TlIn [R-3m, No. 166]; PBE; atomic volume: 29.3 Å^3/atom
(100)-oriented C54 titanium digermanide surface, 7.6 Å film; PET-OMat-S (machine-learned potential); γ_surf: 1.46 J/m²
Ti3Nb2N5 [I4/mmm, No. 139]; PBEsol; lattice constant a: 3.025 Å; unit-cell parameter c: 21.46 Å
(100)-oriented Sr4As2O surface [I4/mmm, No. 139], 12.2 Å film; PBE+D4; work function: 2.70 eV
quartz (silica) [P3_221, No. 154]; LAK; calculated lowest direct bandgap: 6.451 eV [lab value: SiO2 (P42/mnm): optical gap 8.75 eV (single crystal, 290 K, optical absorption threshold)]
(100)-oriented Hf6CN5 surface [C2/m, No. 12], 20.3 Å film; r²SCAN; density of states within about 0.2 eV of the Fermi energy: 0.253 states/eV per atom
NbVN2 [P-6m2, No. 187]; r²SCAN; density of states within about 0.4 eV of the Fermi energy: 0.146 states/eV per atom
Ni3Ga4 [C2/m, No. 12]; WC; density of states within about 0.2 eV of the Fermi energy: 0.473 states/eV per atom
(100)-oriented distrontium cuprate surface [Immm, No. 71], 7.1 Å film; PBEsol (remark: doubtful: it includes the strain energy of another functional's geometry); γ_surf: 1.48 J/m²
WSiC2 [R3m], neutral C vacancy (3-fold site), 28-atom cell, from the pure elements; PBEsol; energy of formation: 1.17 eV
YScGa2O6 [R3, No. 146]; MACE-MPA-0 (machine-learned potential); polycrystalline shear wave velocity: 3.554 km/s; Debye temperature from elastic constants: 522.5 K
arsenic [Cmce, No. 64], 2D sheet, 4 layers; PBE+D3(BJ); work function: 4.16 eV [lab value: As (R-3m): work function 4.79 eV (photoelectric)]
HfZrS2Se2 [P2/m, No. 10], 2D sheet, 1 layer; GLLB-SC; hole conductivity effective mass (directional harmonic mean): 0.226 m_e
ordered Sn0.5Ge0.4Si0.1 [Cm, No. 8], Sb substitutional on Sn (site 3 of 5), 1 in 15; PBE (remark: doubtful: it includes the strain energy of another functional's geometry); substitutional energy: 0.18 eV
ordered Mo0.5W0.5Se2, 2D sheet; PBEsol; calculated largest gap near EF: 1.558 eV; calculated E_LUMO − E_HOMO: 1.558 eV
NiCu2 [Fm-3m, No. 225]; PET-OMat-S (machine-learned potential); atomic volume: 13.6 Å^3/atom
PbGeO2 [Pc, No. 7], 2D sheet, 1 layer; r2SCAN+rVV10; ionization potential (IP): 4.88 eV
Hf3Ge3N8 [Imm2, No. 44], neutral Ge vacancy (5-fold site), 28-atom cell; SCAN; calculated largest gap near EF: 1.538 eV; calculated E_LUMO − E_HOMO: 1.538 eV
Ge3C2S2 [P3, No. 143]; optB88-vdW; density of states within about 0.4 eV of the Fermi energy: 0.177 states/eV per atom
(0001)-oriented C40 tantalum disilicide surface [P6_422, No. 181], 8.8 Å film; PBE; mean distance to the closest neighbouring atom: 2.594 Å; geometric slab thickness excluding atomic radii: 6.765 Å; minimum nearest-neighbour distance: 2.543 Å
Si6C3SnGe2 [Cm, No. 8]; PBE; minimum nearest-neighbour distance: 1.906 Å
(11-20)-oriented SnPbGe2 surface [P3m1, No. 156], 4.5 Å film; PBE+D3; CBM depth below vacuum: 4.33 eV
(010)-oriented PtAu3 surface [C2/m, No. 12], 4.3 Å film; PBEsol; mean distance to the closest neighbouring atom: 2.748 Å; geometric slab thickness excluding atomic radii: 2.801 Å; minimum nearest-neighbour distance: 2.540 Å
(100)-oriented Zn3O2S surface [Imm2, No. 44], 3.5 Å film; PBE; γ_surf: 0.38 J/m²